compound & space group & case & theory & calculated lowest direct bandgap [eV] & experimental value \\
\hline
Se1 Sr4 Te3 & Cmmm, #65 & in the Ca$_{4}$SeTe$_{3}$ lattice & TPSSh & 1.897 & - \\
Ca1 La2 O6 Ti1 & R3, #146 & - & revPBE0+SOC & 6.062 & - \\
Ga2SbP & I-42d & - & GW (G0W0 from PBEsol) & 1.529 & - \\
CaAg2S2 & I41/amd & - & MS-PBEl & 2.040 & - \\
zinc blende CdS & - & ε_[111] = +1.5%, uniaxial & vdW-DF2 & 0.606 & unstrained CdS (sphalerite, F-43m): band gap = 2.42 eV (298 K) \\
BaSeBr & Immm & on the lattice of BaSeI & DFT-r2SCAN & 2.351 & - \\
Al1 As1 In1 P1 & Pmm2, #25 & under biaxial strain of -1.2% in the (010) plane & DFT-PBEsol & 1.019 & - \\
Ge1 Si4 Sn1 & Imm2, #44 & at 1 GPa & DFT (LDA) & 0.218 & - \\
Ga2 Mg1 O4 & R3m, #160 & - & DD-RSH-CAM & 6.106 & - \\
wurtzite MgSe & P63mc & -0.75% biaxial strain in the (11-20) plane & AM05 & 2.648 & unstrained MgSe (zincblende, F-43m): band gap = 4.0 eV \\
Ge1 O2 & P1, #1 & - & DFT-r2SCAN & 4.406 & Ge1 O2 (rutile, P42/mnm): band gap = 4.68 eV (10 K, optical absorption) \\
Ca2 F1 Sb1 & Pmmn, #59 & - & DFT-HSE06 & 1.594 & - \\